DFT results

compound	space group	case	functional	remark	ε(0)	experiment
BeHgZn2S4	R3m	-	DFT (PBEsol)	doubtful	11.4	-
CaLaAgSe3	P21/m	-	DFT (PBEsol)	doubtful	16.2	-
Zn2TiGeO6	R3	-	r2SCAN meta-GGA	-	28.4	-
Na2AsPS4	P1	+1% uniaxial strain along [001]	DFT (PBEsol)	-	8.6	-
Ca4Si2Se7S	Pm	-	DFT (PBEsol)	-	13.3	-
BeZn3Te4	I-42m	+2% biaxial strain in the (001) plane, other dimensions held	DFT (PBEsol)	-	11.3	-
Ba2SnS4	Ama2	-	DFT (PBEsol)	-	11.5	-
ordered BaS0.25Se0.75	R-3m	-	r2SCAN+D4	-	12.4	-
KAlO2	P63/mmc	-	DFT-LDA	-	9.1	-
GeO2	Cc	-	DFT (PBEsol)	-	5.4	GeO2 (P42/mnm): static permittivity 14.5 (single crystal, in the basal plane, infrared reflectance)
Zn6S2TeSe3	P1	-	r2SCAN meta-GGA	-	9.5	-
KScTe2	P63/mmc	-	DFT-LDA	doubtful	16.9	-
NaO	P63/mmc	at 1.5 GPa	DFT (PBEsol)	-	6.6	-
sphalerite (ZnS)	-	+2% uniaxial strain along [001]	r2SCAN+D4	-	8.5	unstrained ZnS (cubic (-43m), F-43m): static permittivity 8.37
ScBi2SbS6	P1	-	DFT (PBEsol)	-	34.6	-
LiAlSe2	I-42d	-	DFT (PBEsol)	-	7.5	-